Q: What does DFT-r2SCAN give for Mg2Sc2Te5 (space group Cm, No. 8)?
A: The magnetic moment per atom is 0.00 Bohr magnetons per atom.

Q: What does r²SCAN+rVV10 give for Bi3Ni3Ti2 (space group Cmcm, No. 63)?
A: The magnetic moment per atom is 0.07 Bohr magnetons per atom.

Q: What does DFT (LDA) give for Mn3NiY2 (space group R-3m, No. 166)?
A: The magnetic moment per atom is 0.00 Bohr magnetons per atom.

Q: What does r²SCAN+U give for Gd2Ni2O5 (space group Pnma, No. 62)?
A: The magnetic moment per atom is 0.00 Bohr magnetons per atom.

Q: What does DFT-r2SCAN give for Ir4Os3Re2Ru3 (space group Amm2, No. 38)?
A: The magnetic moment per atom is 0.00 Bohr magnetons per atom.

Task: estimate the r²SCAN+U+rVV10 result for FeLaO5Sn (space group Pbam, No. 55).
Answer: magnetic moment per atom 0.00 Bohr magnetons per atom

Task: estimate the r²SCAN+rVV10 result for Pt3S2 (space group Immm, No. 71).
Answer: magnetic moment per atom 0.00 Bohr magnetons per atom

Q: What does r²SCAN+rVV10 give for B4F8O5Sb2 (space group P1, No. 1)?
A: The magnetic moment per atom is 0.00 Bohr magnetons per atom.

Task: estimate the r²SCAN+U result for NaFeGa4O8 (space group Pm).
Answer: magnetic moment per atom 0.00 Bohr magnetons per atom

Q: What does DFT-r2SCAN give for B2MgNb2 (space group P4/mbm, No. 127)?
A: The magnetic moment per atom is 0.00 Bohr magnetons per atom.

Task: estimate the DFT-r2SCAN result for BaCu3SbO5 (space group P2/c).
Answer: magnetic moment per atom 0.00 Bohr magnetons per atom

Task: estimate the DFT-r2SCAN result for GaOSc (space group I4/mmm, No. 139).
Answer: magnetic moment per atom 0.00 Bohr magnetons per atom

Q: What does DFT-r2SCAN give for CuO5Zr2 (space group P21, No. 4)?
A: The magnetic moment per atom is 0.00 Bohr magnetons per atom.

Q: What does r²SCAN+rVV10 give for GeIn2PdTe5 (space group P63/mmc, No. 194) (remark: the magnetic order is undecided)?
A: The magnetic moment per atom is 0.07 Bohr magnetons per atom.

Task: estimate the DFT-r2SCAN result for K3DyF6 (space group P63/mmc) (remark: 4f moments left out).
Answer: magnetic moment per atom 0.00 Bohr magnetons per atom

Task: estimate the DFT-r2SCAN result for HfO4Zn2 (space group Pnnm, No. 58).
Answer: magnetic moment per atom 0.00 Bohr magnetons per atom

Task: estimate the DFT-r2SCAN result for Al2CuN4V (space group I-42m, No. 121).
Answer: magnetic moment per atom 0.00 Bohr magnetons per atom

Task: estimate the DFT-r2SCAN result for germanium disulfide (space group Cmcm, No. 63).
Answer: magnetic moment per atom 0.00 Bohr magnetons per atom

Q: What does DFT-r2SCAN give for GaHf3In2 (space group Pbcm, No. 57)?
A: The magnetic moment per atom is 0.00 Bohr magnetons per atom.

Q: What does r²SCAN+U+rVV10 give for VI3 (space group P42/m) (remark: the magnetic order is undecided)?
A: The magnetic moment per atom is 0.50 Bohr magnetons per atom.
When VI3 (R-3) is measured, the saturation moment per atom is 0.3 μB (magnetization).

Task: estimate the r²SCAN+rVV10 result for OSeTe (space group P21, No. 4).
Answer: magnetic moment per atom 0.00 Bohr magnetons per atom

Task: estimate the r²SCAN+rVV10 result for Cu2ZnFe2Al2Te8 (space group Cmm2).
Answer: magnetic moment per atom 0.00 Bohr magnetons per atom

Q: What does r²SCAN+U give for CuMnTeO6 (space group Pna21)?
A: The magnetic moment per atom is 0.00 Bohr magnetons per atom.

Task: estimate the DFT-PBEsol result for Hf2Ni9Zr (space group P-3m1, No. 164).
Answer: magnetic moment per atom 0.00 Bohr magnetons per atom

Task: estimate the r²SCAN+rVV10 result for Ni3RuSb3 (space group Cmcm, No. 63) (remark: the magnetic order is undecided).
Answer: magnetic moment per atom 0.09 Bohr magnetons per atom

Q: What does r²SCAN+U give for CrFe2GaO6 (space group R3, No. 146)?
A: The magnetic moment per atom is 0.30 Bohr magnetons per atom.

Q: What does r²SCAN+U give for CdHoMnO6Sc (space group P-1, No. 2) (remark: 4f moments left out; the magnetic order is undecided)?
A: The magnetic moment per atom is 0.15 Bohr magnetons per atom.

Q: What does r²SCAN+rVV10 give for As2Ge2In2Sr (space group R-3m, No. 166)?
A: The magnetic moment per atom is 0.00 Bohr magnetons per atom.

Task: estimate the r²SCAN+U result for V2Si2O7 (space group P-1).
Answer: magnetic moment per atom 0.00 Bohr magnetons per atom

Q: What does DFT-r2SCAN give for Co2Ge3Mn2Sr (space group P4mm, No. 99) (remark: the magnetic order is undecided)?
A: The magnetic moment per atom is 0.00 Bohr magnetons per atom.

Q: What does DFT-r2SCAN give for CaO6Pd2Se (space group P-1, No. 2)?
A: The magnetic moment per atom is 0.00 Bohr magnetons per atom.

Task: estimate the DFT-r2SCAN result for GdZrO4 (space group P-1) (remark: the magnetic order is undecided).
Answer: magnetic moment per atom 0.00 Bohr magnetons per atom